{"compound": "Co₃NiSn₂", "space_group": "Amm2", "method": "PET-OMat-S (machine-learned potential)", "remark": "without LO-TO splitting", "maximum zone-center phonon frequency (no LO-TO splitting) [cm^-1]": 236}
{"compound": "B1 sodium iodide", "method": "SevenNet-0 (machine-learned potential)", "remark": "without LO-TO splitting", "maximum zone-center phonon frequency (no LO-TO splitting) [cm^-1]": 96, "experiment": "NaI (Fm-3m): highest zone-centre phonon = 115 cm⁻¹ (film, far-infrared transmission)"}
{"compound": "Zn₂SnGeO₆", "space_group": "R3", "method": "PET-OMAD-S (machine-learned potential)", "remark": "without LO-TO splitting", "maximum zone-center phonon frequency (no LO-TO splitting) [cm^-1]": 689}
{"compound": "ordered Sn₀.₅Ge₀.₅", "space_group": "C2/m", "method": "GFN1-xTB (tight binding)", "remark": "without LO-TO splitting", "maximum zone-center phonon frequency (no LO-TO splitting) [cm^-1]": 212}